Compound  Space group  System  Theory  Remark  Result  observed
hexagonal Ge1 Pd4 Ti1  P6̄m2  -  PBEsol  -  crystal density 10.24 g/cm³; mean NN distance 2.558 Å; a-axis lattice constant 4.343 Å; lattice parameter c 5.425 Å; avg. NN distance at the Ti site (11 neighbors) 2.725 Å  -
RhCu  Pmma  -  MACE-MPA-0 (machine-learned potential)  -  volume per atom 13.2 A^3/atom  -
tetragonal silver niobate  P4/mbm  -  PBEsol  -  crystal density 6.938 g/cm³; mean NN distance 2.082 Å; a-axis lattice constant 5.494 Å; lattice parameter c 3.945 Å; minimum distance from Ag to any other atom 2.485 Å  a = 5.582, c = 3.959 Å (tetragonal P4/mbm, 733 K); AgNbO3 (perovskite type): density = 6.782 g/cm³ (X-ray cell volume)
tetragonal Nb1 O6 Pb2 Sn1  P4mm  -  MACE-MPA-0 (machine-learned potential)  doubtful: it relaxed to a cell whose proportions differ from the given one's by over 8%; without LO-TO splitting  highest Γ-point phonon frequency 839 cm-1  -
theophrastite (H₂NiO₂)  -  -  rev-vdW-DF2  -  computed bandgap energy 0.92 eV  band gap = 3.5 eV (powder, UV-Vis diffuse reflectance edge)
orthorhombic Nb1 Ta2 W3  Cmmm  -2% biaxial strain in the (001) plane  PBEsol  -  D(E) averaged from about 0.2 eV below to about 0.2 eV above EF 0.670 states/eV per atom; E_strained − E_unstrained 14.75 meV atom⁻¹; average in-plane stress (tensile positive) -7.361 GPa  -
ZrTi3Se8  Cmmm  -  PBEsol  -  D(E) averaged from about 0.4 eV below to about 0.4 eV above EF 0.295 states/eV per atom  -
monoclinic Ga1 In1 O3  Cm  -2.4% biaxial strain in the (010) plane  PBEsol  -  computed direct band gap 1.671 eV  unstrained Ga1 In1 O3 (β-Ga2O3 type, C2/m): band gap = 3.3 eV (approximate)